First-principles data

[DFT (PBEsol)] monoclinic ordered K0.5Rb0.5AlTe2 in P2/m, No. 10: lowest zone-center optical phonon frequency (negative if imaginary) = 38.99 cm-1, mean electronic dielectric constant ε∞ = 5.467, long-wavelength index of refraction (isotropic average) = 2.338
[GW (G0W0 from r2SCAN)] 2H-YCuO2, -0.5% biaxial strain in the (0001) plane: calculated minimum direct band gap = 3.740 eV
[DFT (PBEsol)] tetragonal TiIrRhSn in I-4m2, No. 119 (remark: doubtful: differences from other cells or methods may come from unequal k-meshes, smearings or other settings; without LO-TO splitting): highest optical phonon frequency at Γ = 257 cm-1
[r2SCAN meta-GGA] Ca2Ta2O7 in Fd-3m, -4.5% uniaxial strain along [111], other dimensions held: calculated minimum direct band gap = 2.715 eV
[vdW-DF3-opt1] orthorhombic SrZnO2 in Cmcm, No. 63: calculated VBM–CBM gap = 2.11 eV [observed: SrZnO2 (Pnma): band gap 3.95 eV (nanostructure, optical absorption edge)]
[LAK] orthorhombic TaMo2 in Cmmm, No. 65: electronic DOS in a window of about ±0.2 eV centered on the Fermi energy = 0.462 states/eV per atom
[HSE06 hybrid DFT] monoclinic ordered PbSe0.5S0.25Te0.25 in Cm, No. 8, -1% uniaxial strain along [001] (remark: without LO-TO splitting): highest optical phonon frequency at Γ = 171 cm-1
[rSCAN] ZrGeO4 in Cmmm: calculated minimum direct band gap = 1.952 eV
[DFT (PBEsol)] ScInGa2N4 in Cm, on the lattice of ScInAl2N4: calculated VBM–CBM gap = 1.46 eV
[PET-OMat-S (machine-learned potential)] tetragonal AgCuTlInS4 in I-4, No. 82: lowest zone-center optical phonon frequency (negative if imaginary) = 41.26 cm-1
[Stillinger-Weber (force field)] trigonal Cd4Hg2STe5 in P3m1, No. 156, -1% biaxial strain in the (0001) plane: lowest zone-center optical phonon frequency (negative if imaginary) = 23.34 cm-1
[revTPSS] rhombohedral CdHfN2 in R-3m, No. 166: atomic volume = 12.7 Å³ per atom
[PET-MAD-S 1.6 (machine-learned potential)] rhombohedral CaSc2ZrO6 in R3, No. 146: atomic volume = 12.5 Å³ per atom
[r2SCAN meta-GGA] trigonal K3ClBr2 in P-3m1, No. 164, at 2 GPa: a = 4.456 Å, c-axis lattice parameter = 10.92 Å, mass per unit volume = 2.764 g cm⁻³, average nearest-neighbor distance = 3.134 Å, minimum distance from Cl to its nearest neighbors = 3.081 Å, maximum distance from Cl to its first-shell neighbors = 3.081 Å
[HSE06 hybrid DFT] In2Ga2SeS3 in Pm: enthalpy of formation = -0.55 eV per atom
[r2SCAN+SOC] orthorhombic V5NbC2N4 in Amm2, No. 38: calculated VBM–CBM gap = 0.00 eV
[SCAN] cubic NaLaAuP in F-43m, No. 216: atomic volume = 23.1 Å³ per atom
[DFT-LDA] hexagonal NbB2 in P6_3/mmc, No. 194: electronic DOS in a window of about ±0.4 eV centered on the Fermi energy = 0.126 states/eV per atom
[DFT (PBEsol)] rhombohedral ordered LiMg0.5Hg0.5F3 in R3, No. 146, +1% uniaxial strain along [0001]: calculated minimum direct band gap = 3.034 eV
[LDA+SOC] cubic AuSnSb in F-43m, No. 216: calculated VBM–CBM gap = 0.00 eV
[r2SCAN meta-GGA] monoclinic Mg3PI3 in Pm, No. 6: calculated minimum direct band gap = 2.980 eV
[GFN1-xTB (tight binding)] orthorhombic Ge2Si5C in Pmm2, No. 25: atomic volume = 19.7 Å³ per atom
[PET-MAD-S 1.6 (machine-learned potential)] monoclinic Li2ThPbSe4 in P2/m, No. 10: atomic volume = 25.2 Å³ per atom
[rVV10] orthorhombic AlSBr in Pmn2_1, No. 31, on the lattice of GaSBr: calculated VBM–CBM gap = 2.61 eV
[PET-MAD-S 1.6 (machine-learned potential)] tetragonal PtZn2 in I4/mmm, No. 139: enthalpy of formation = -0.41 eV per atom
[SCAN+rVV10] Ba2Ir2AgRhB4 in C222: atomic volume = 17.4 Å³ per atom
[r2SCAN meta-GGA] hexagonal ZrTa2SiC2 in P6_3mc, No. 186, on the lattice of ZrTa2AlC2: calculated VBM–CBM gap = 0.00 eV
[DFT (PBEsol)] CsRb2Br3 in P-3m1: lowest zone-center optical phonon frequency (negative if imaginary) = 41.86 cm-1, mean electronic dielectric constant ε∞ = 2.616, long-wavelength index of refraction (isotropic average) = 1.617, birefringence Δn (ne − no) = 0.002
[PET-OMAD-S (machine-learned potential)] YPt2Ag in I4/mmm: elastic modulus C44 = 72.90 GPa, isotropic Poisson ratio (VRH) = 0.329, longitudinal sound speed in the polycrystalline material = 3.990 km/s, transverse elastic wave velocity in the polycrystal = 2.016 km/s, elastic Debye temperature θD = 258.8 K
[HSE06 hybrid DFT] rhombohedral Cs2ScInBr6 in R-3, No. 148: calculated minimum direct band gap = 3.323 eV
[SOGGA] tetragonal BaTa2O6 in P4/mmm, No. 123: atomic volume = 14.0 Å³ per atom
[WC] RbKCa2Sb2 in P4mm (remark: doubtful): conduction-band effective mass = 0.24 m_0